First-principles data

tetragonal CdCsP₂Pd₄ (#123) by DFT-r2SCAN → volumetric mass density 6.81 g/cm3, crystal binding energy relative to isolated atoms 3.56 eV/atom, total DOS at the Fermi energy 0.53 per eV per atom
BaAgSb (P63/mmc) by DFT-r2SCAN → V/N 31.8 Å³/atom [observed: volume = 30.99 Å³/atom (diffraction)]
thortveitite-type Sc2Ge2O7 (C2/m) by r²SCAN, averaged at 300 K → average hole effective mass 6.56 m0
ThRu3C (Pm-3m) by DFT-PBEsol → resistivity of a square wire of width 8 nm at 300 K 31.2 μΩ-cm
CuHg2SbF6 (P-31m) by r²SCAN+rVV10 → V/N 14.6 Å³/atom
rhombohedral thallium tribromide (#166) by r²SCAN+rVV10 → computed band gap 1.62 eV
tetragonal ordered Li₂CuSb₀.₅As₀.₅ (#115) by DFT-r2SCAN → net magnetization 0.00 μB per atom
SrPb(CO3)2 (Pm) by DFT-r2SCAN → r2SCAN-calculated ε_inf 3.18